We ran DFT (PBEsol) on rhombohedral La₄ZnAg₂Ga (space group No. 160) (R3m chemical order, 75% hetero-pairs) and found that its volume is 26.0 Å³ per atom. We ran r²SCAN+rVV10 on trigonal Pd₃TeSSe₄ (space group No. 156) and found that its volume is 20.2 Å³ per atom. We ran PET-OMAD-S (machine-learned potential) on hexagonal NbIr₃ (space group No. 194) and found that its volume is 14.6 Å³ per atom. Experimentally, NbIr3 (Pm-3m) has a volume of 14.75 Å³/atom (diffraction). When triclinic Be₂Si₂P₃As (space group No. 1) (P1 chemical order, 58% hetero-pairs) is calculated with r2SCAN meta-GGA, the volume is 17.2 Å³ per atom.